Calculated properties

1. Ti5Sb3 (No. 62): r2SCAN+rVV10 mass per unit volume 6.65 g/cm^3, decomposition energy (negative if stable) -2 meV atom⁻¹, cohesive energy 4.70 eV/atom, DOS at the Fermi level 0.68 per eV per atom
2. BSe (No. 166): rev-vdW-DF2 total magnetic moment per atom 0.0 μ_B/atom
3. perovskite SrIrO3 (Pnma): r2SCAN maximum magnetic moment on an individual atom 0.46 μB, magnetisation μ0M 0.19 T, absolute value of the spin polarization at EF 87 %, ferromagnetic stabilization energy relative to the lowest competing magnetic order 18 meV per magnetic atom
4. Rb7O3F (No. 63): r2SCAN mass per unit volume 3.73 g/cm^3, decomposition energy (negative if stable) 36 meV atom⁻¹, cohesive energy 2.68 eV/atom
5. tetragonal LaBiOS2: G0W0 with spin-orbit coupling computed Eg 0.8 eV; vs observed: band gap = 1.0 eV (tetragonal layered, CeOBiS2 type, powder, diffuse reflectance)
6. CsLuCdTe3 (Cmcm): HSE06 computed minimum vertical gap between the valence and conduction bands 2.30 eV, computed SOC-corrected band gap 1.97 eV
7. WO3 (No. 14), (0 1 2) surface plane: r2SCAN E_surf 0.5 J/m2
8. HgCd5O6 (No. 12), B interstitial (B_i): r2SCAN binding energy Eb of one inserted B atom 1.46 eV, volume change on inserting one B atom 28.9 Å3, change in total magnetic moment of the cell on adding one B atom 0.00 μB